Calculated properties

Compound, Space group, Case, Method, Result, measured
SiO2, C2, -, DFT-r2SCAN, volume 17.0 Å³ per atom, "SiO2 (P3221): volume 12.56 Å³/atom (298 K, diffraction)"
Hg2Mg2Se3Te, P-4m2, -, PET-OMat-S (machine-learned potential), lowest zone-center optical phonon frequency (negative if imaginary) 12.71 1/cm, -
CuAgAl2C2O2Cl8, P1, uniaxial [010] strain of -0.75%, HSE06+BSE, binding energy Eb of the lowest-energy direct exciton 3.071 eV; energy of the lowest optically active exciton 3.632 eV, -
ZrMg2Ga, I4/mmm, -, r2SCAN+D3(BJ)-ATM, "near-Fermi-level density of states (DOS, window half-width ≈ 0.2 eV) 0.872 states/eV per atom; mean Fermi velocity ⟨vF⟩ 3.673 10⁵ m/s", -
K4Na2AsBi, P-6m2, -, DFT-r2SCAN, harmonic mean of the directional hole effective masses 0.428 m0, -
PdTe5, P2/m, -, DFT-r2SCAN, volume 29.6 Å³ per atom, -
Cu2Sb-type MnAlGe, P4/nmm, biaxially strained by +2% in the (110) plane, HSE12, "near-Fermi-level density of states (DOS, window half-width ≈ 0.2 eV) 0.287 states/eV per atom; spin polarisation in the vicinity of the Fermi level -8.12 %; largest on-site spin moment 4.193 μ_B", "unstrained MnAlGe (Cu2Sb type, P4/nmm): ordered moment 1.7 μB (for Mn, M(I) site)"
chalcopyrite AgAlS2, I-42d, -, SOGGA, volume 20.4 Å³ per atom, volume 20.80 Å³/atom (diffraction)